Computed values

According to DFT (r2SCAN), Mg substituting for Ca (12-fold site) in Ca3Au2Zn2Sb4 (space group P-3m1) (1 in 9) has an energy of substitution of 2.4 eV.

At the hybrid DFT (HSE06) level, Br at the B position (Br_B) in AlB2-type tantalum diboride (site fraction 1/16) shows an average DOS within approximately ±0.4 eV of the Fermi level of 0.233 states/eV per atom.

At the r2SCAN+SOC level, Hf at the Sc position (Hf_Sc) (next to 7 Cu, 6 Sc and 1 Zn) in Cu5 Sc6 Zn1 (space group Cmmm) (site fraction 1/18) (remark: doubtful: it includes the strain energy of another functional's geometry) shows an energy of substitution of 0.4 eV.

At the r2SCAN+rVV10 level, a Br2 Sr2 Te1(11-20) slab (space group P-3m1) (film 9.5 angstroms in thickness) shows a conduction band minimum below the vacuum level of 2.0 eV.

According to DFT (r2SCAN), an Au5 Ta1(110) slab (space group C2/m) (film 8.3 angstroms in thickness) has an average nearest-neighbor distance ⟨dNN⟩ of 2.710 angstrom, a film thickness measured between the outermost atomic centers of 7.248 angstrom and a minimum distance between any two atoms of 2.670 angstrom.

At the hybrid DFT (HSE06) level, Ge1 N1 Ti2 (space group P6_3/mmc) shows an E_f of -1.3 eV per atom.

At the PBE0 level, neutral interstitial He (He_i) in Ga2 O4 Sn1 (space group Ama2) (42-atom supercell) shows a theoretical largest gap near EF of 4.801 eV and a theoretical energy separation between the highest filled and lowest empty states of 4.801 eV.

At the PBEsol+DMFT level, Hf2 S5 Se1 V1 (space group Cm) shows a theoretical electronic band gap of 0.0 eV.

At the DFT (r2SCAN) level, Si at the Ge position (Si_Ge) in Cu3 Ge1 Mg2 (space group R-3m) (site fraction 1/4) shows a unit-cell parameter a of 5.006 angstrom, a c lattice constant of 11.91 angstrom, a mean distance between the dopant and its 6 nearest neighbours of 2.412 angstrom and a lattice volume change on a per-atom basis of -0.950 %.

At the DFT-PBEsol level, Co3 Ir3 Rh3 Ta1 V2 (space group P-1) shows an average volume per atom of 13 Å³/atom.

According to PET-OMat-S (machine-learned potential), a neutral Zr vacancy (15-fold site) in Zr3Pd2Zn7 (space group C2/m) (36-atom cell, from the pure elements) has an E_f of 1.6 eV.

At the PBEsol+DMFT level, Al at the Co position (Al_Co) (next to 12 Co) in τ-Co23B6 (site fraction 1/23) shows a largest long-lived d-shell local moment in the paramagnetic state of 1.032 μB and a maximum equal-time d-shell moment of 1.708 μB.

At the PET-OMat-S (machine-learned potential) level, Mo2 Nb1 Ta8 Ti1 (space group P-1) shows a K0 of 185 GPa.

According to r2SCAN-L, Fe1 K2 Ru1 S6 (space group R3m) has a KRuS3–KFeS3 mixing energy (R-3m endmembers as reference) of 0.704 meV atom⁻¹.

At the DFT-PBEsol level, Lu at the Y position (Lu_Y) in Mg1 P3 Rh4 Y2 (space group C222) (site fraction 1/6) (remark: doubtful: it relaxed to a cell whose proportions differ from the given one's by over 8%) shows an average DOS within approximately ±0.4 eV of the Fermi level of 0.443 states/eV per atom.

At the DFT-PBEsol level, Ni4Au2CuAg2 (space group C2/m) shows a magnetization M of 0.1 Bohr magnetons per atom.

At the hybrid DFT (HSE06) level, Ga substituting for Ge in PdGeSe3 (space group C2/m) (1 in 6) shows a theoretical largest gap near EF of 1.416 eV and a theoretical energy separation between the highest filled and lowest empty states of 0.000 eV.

At the DFT (r2SCAN) level, Sr3Zn6Ga3Pb2Ge (space group Fmm2) shows an average distance from Pb to its 5 nearest neighbors of 2.802 angstrom.

At the r2SCAN+rVV10 level, Ta substituting for Mo in V2WMoTe8 (space group P3m1) (1 in 4) (remark: doubtful: the moment doesn't fit the electron count, so bands are partly filled on this k-mesh) shows a theoretical energy separation between the highest filled and lowest empty states of 0.000 eV.

According to r2SCAN-L, the (100) surface of Zr2TiO6 (space group P42/mnm) (7.1 Å film) has a VBM depth below vacuum of 7.4 eV.

At the DFT-PBEsol level, MnPt3 (space group P63/mmc) shows an average volume per atom of 15 Å³/atom. As measured, MnPt3 (Pm-3m) has a volume of 14.83 Å³/atom (diffraction).

At the DFT (r2SCAN) level, Zr at the Hf position (Zr_Hf) in Al2 Hf1 Pt4 Sc1 (space group P-6m2) (site fraction 1/4) shows an average DOS within approximately ±0.4 eV of the Fermi level of 0.465 states/eV per atom.

According to PBEsol+DMFT, Cu at the Hf position (Cu_Hf) in 1T-hafnium disulfide (site fraction 1/9) has a largest long-lived d-shell local moment in the paramagnetic state of 0.027 μB and a maximum equal-time d-shell moment of 0.318 μB.

At the DFT (r2SCAN) level, Mn substituting for Zn (site 3 of 4) in CdZnTe2 (space group P1) (1 in 8) shows a unit-cell parameter a of 4.468 angstrom, a b-axis lattice constant of 8.645 angstrom, a c lattice constant of 13.94 angstrom, a mean distance between the dopant and its 4 nearest neighbours of 2.735 angstrom and a lattice volume change on a per-atom basis of 0.687 %.